According to SevenNet-0 (machine-learned potential), BaSrHfTiO6 in #47 has a volume of 14 Å³/atom.
At the PET-MAD-S 1.6 (machine-learned potential) level, Ti2WGe6 in #21 shows a volume of 15 Å³/atom.
According to rigid-ion Morse (force field), GeSi2O6 in C2 has a volume of 14 Å³/atom.
Measurements on NiSi (Pnma) find a volume of 12.09 Å³/atom (diffraction). According to PBEsol, NiSi in Pmmn has a volume of 11 Å³/atom.
At the PBE level, K3Na in #225 shows a volume of 58 Å³/atom.
At the r²SCAN level, wolframite-type ScTaO4 in #13 shows a volume of 12 Å³/atom.
According to rigid-ion Morse (force field), Mg2Zn2SnSiO8 in Imm2 has a volume of 11 Å³/atom.
According to PBEsol, Ti4Al2CN in #164 has a volume of 13 Å³/atom.
According to r²SCAN, Hg2In3GaSe8 in #5 has a volume of 29 Å³/atom.
Experiment gives Cu3SbSe4 (I-42m) a volume of 22.59 Å³/atom (diffraction). According to PBEsol, Cu3SbSe4 in #121 has a volume of 22 Å³/atom.
In experiments on ScB2 (P6/mmm), the volume is 10.08 Å³/atom (diffraction). According to PBEsol, AlB2-type ScB2 has a volume of 10 Å³/atom.
At the MACE-MPA-0 (machine-learned potential) level, Ni2GeSi in #26 shows a volume of 13 Å³/atom.
At the r²SCAN level, NbVC in #156 shows a volume of 13 Å³/atom.
At the PET-OMAD-S (machine-learned potential) level, Ti2NP in R-3m shows a volume of 12 Å³/atom.
According to PBEsol, K6MnCl8 in #225 has a volume of 31 Å³/atom.
In experiments on CaCrO4 (I41/amd), the volume is 13.89 Å³/atom (diffraction). At the WC level, zircon-type CaCrO4 shows a volume of 14 Å³/atom.
In experiments on AlSb (F-43m), the volume is 28.86 Å³/atom (diffraction). At the r²SCAN level, zinc-blende AlSb shows a volume of 30 Å³/atom.
According to PET-OMAD-S+D3(BJ) (machine-learned potential), W3S3TeSe2 in Cm has a volume of 18 Å³/atom.
At the PBE level, InCu3O2 in R-3m shows a volume of 17 Å³/atom.
According to rigid-ion Morse (force field), BaSrZrTiO6 in #82 (remark: doubtful) has a volume of 13 Å³/atom.
According to PET-MAD-S 1.6 (machine-learned potential), Sc3Al2N5 in Immm has a volume of 10 Å³/atom.
According to PBEsol, HfTiN in #65 has a volume of 14 Å³/atom.
According to LDA, Ba2ZrSnO6 in Fm-3m has a volume of 14 Å³/atom.
Measurements on PtAs2 (Pa-3) find a volume of 17.70 Å³/atom (diffraction). At the PBEsol level, sperrylite (PtAs2) shows a volume of 18 Å³/atom.
At the SCAN level, Ta5VN6 in #174 shows a volume of 11 Å³/atom.
In the lab, GeO2 (P42/mnm) shows a volume of 9.21 Å³/atom (diffraction). At the PBE+D3 level, alpha-cristobalite GeO2 in #92 shows a volume of 15 Å³/atom.
At the PET-MAD-S 1.6 (machine-learned potential) level, Zr3CN2 in I4/mmm shows a volume of 12 Å³/atom.
At the PBEsol level, In2GaP3 in #156 shows a volume of 24 Å³/atom.
At the PBE level, Ir2GaPb in #187 shows a volume of 19 Å³/atom.
At the r²SCAN level, CsRbAg2F6 in #97 shows a volume of 17 Å³/atom.
At the SevenNet-0 (machine-learned potential) level, CoNiPd2Ge2Si2 in Pm shows a volume of 14 Å³/atom.
At the PET-OMat-S (machine-learned potential) level, SrLaBi in I4/mmm shows a volume of 37 Å³/atom.